We ran hybrid DFT (HSE06) on eulytite (Bi<sub>4</sub>Si<sub>3</sub>O<sub>12</sub>) and found that its frequency of the highest optical mode at Γ calculated with the HSE06 hybrid functional, neglecting LO–TO splitting is 992 cm⁻¹, its IR intensity of the strongest mode (HSE06) is 6847 km/mol per formula unit, its ΣI_IR/V (all modes, HSE06) is 69.20 km/mol per Å³, its HSE06 intensity of the strongest IR band as a share of the total IR intensity is 36 % and its HSE06 frequency of the most intense IR mode is 886 cm⁻¹.
When NbNiB<sub>2</sub> in #62 is calculated with DFT (r2SCAN), the E<sub>f</sub> is -0.68 eV atom⁻¹.
When HgZnSeS in #160 (temperature: 300) is calculated with hybrid DFT (HSE06), the HSE06 BTE lattice thermal conductivity κ<sub>L</sub> in the best-conducting direction at 300 K is 3.66 W m⁻¹ K⁻¹, the average isotopically pure lattice thermal conductivity at 300 K (BTE, HSE06) is 3.43 W m⁻¹ K⁻¹, the relative weight of the four-phonon channel in the scattering of phonons that carry heat, from HSE06-based Boltzmann transport at 300 K is 28.0 %, the κ-weighted median phonon MFP (HSE06, BTE, 300 K) is 39.3 nm, the κ<sub>ph</sub>(300 K) along a from HSE06 Boltzmann transport calculations is 3.66 W m⁻¹ K⁻¹ and the lattice thermal conductivity along the b axis at 300 K from the Boltzmann transport equation with HSE06 is 3.66 W m⁻¹ K⁻¹.
We ran hybrid DFT (HSE06) on Ca<sub>14</sub>CdZnO<sub>16</sub> in #123 and found that its calculated E<sub>gap</sub> is 4.47 eV.
When Ba<sub>3</sub>Pb<sub>2</sub>(BO<sub>3</sub>)<sub>3</sub>Cl in #20 is calculated with DD-r2SCANH with spin-orbit coupling, the calculated E<sub>gap</sub> is 5.02 eV.
When Y3GaS6 in Cmc21 is calculated with r2SCAN's bands fitted to HSE06's (with spin-orbit coupling), the band gap used in the calculation (HSE06 with spin-orbit coupling) is 3.09 eV.
We ran DFT (r2SCAN) on Zr3SnN in Cmcm and found that its calculated density is 7.35 g/cc, its decomposition energy (negative if stable) is -7 meV/atom, its cohesive energy per atom is 6.17 eV atom⁻¹ and its D(E<sub>F</sub>) is 0.39 per eV per atom.
We ran DFT (r2SCAN) on Ti<sub>6</sub>MoCo<sub>5</sub> in #71 and found that its E<sub>f</sub> is -0.35 eV atom⁻¹.
When rutile SnO<sub>2</sub> in #136 is calculated with hybrid DFT (HSE06), the calculated smallest direct band-gap energy E<sub>g</sub>,dir is 2.84 eV. Experimentally, it has a band gap of 3.6 eV (300 K, optical).
When the (01-12) surface plane of Ag<sub>3</sub>BiMg<sub>2</sub>O<sub>6</sub> in #167 is calculated with DFT (r2SCAN), the specific surface energy is 1.12 J/m2.
When Sc3VO6 in Ibca is calculated with r2SCAN+U, the calculated density is 4.06 g/cc and the decomposition energy (negative if stable) is 11 meV/atom.
We ran r2SCAN+rVV10 on NaZn<sub>2</sub>InTe<sub>4</sub> in #121 and found that its average volume per atom is 32.4 A^3/atom.
When Na<sub>4</sub>GaAl<sub>2</sub>Si<sub>3</sub>O<sub>12</sub>I in #9 is calculated with hybrid DFT (HSE06), the calculated E<sub>gap</sub> is 5.31 eV.
When MgRh<sub>2</sub>O<sub>4</sub> in #227 (temperature: 300, grain: 50) is calculated with Boltzmann equation in PET-MAD, on a structure that the potential relaxed and DFT didn't, the wave-like tunneling fraction of κ<sub>L</sub> at 300 K from the Boltzmann transport equation with a machine learning potential is 1.03 %, the 4ph share of the total scattering rate of heat-carrying phonons at 300 K (phonon BTE with an ML potential) is 3.0 %, the phonon mean-free-path at a normalised accumulated thermal conductivity of 0.5 at 300 K (Peierls–Boltzmann equation, ML interatomic potential) is 175.9 nm, the lattice thermal conductivity along the a axis at 300 K from the Boltzmann transport equation with a machine learning interatomic potential is 52.43 W m⁻¹ K⁻¹, the κ<sub>ph</sub>,b (300 K, MLIP + BTE) is 52.43 W m⁻¹ K⁻¹ and the κ<sub>L</sub> along c at 300 K (MLIP-BTE) is 52.43 W m⁻¹ K⁻¹.
When MgMo<sub>2</sub>O<sub>4</sub> in #227 (start: r²SCAN) is calculated with G0W0 from r2SCAN, the E<sub>g</sub> (G0W0/r2SCAN) is 2.19 eV, the minimum spin-conserving direct band gap (r2SCAN+G0W0) is 2.19 eV, the spin splitting of the conduction band edge (r2SCAN+G0W0) is 0.00 eV and the energy separation between the spin-up and spin-down valence band maxima in single-shot GW starting from r2SCAN is 0.00 eV.
We ran hybrid DFT (HSE06) on K<sub>2</sub>CuP in #63 and found that its E<sub>f</sub> is -0.40 eV atom⁻¹.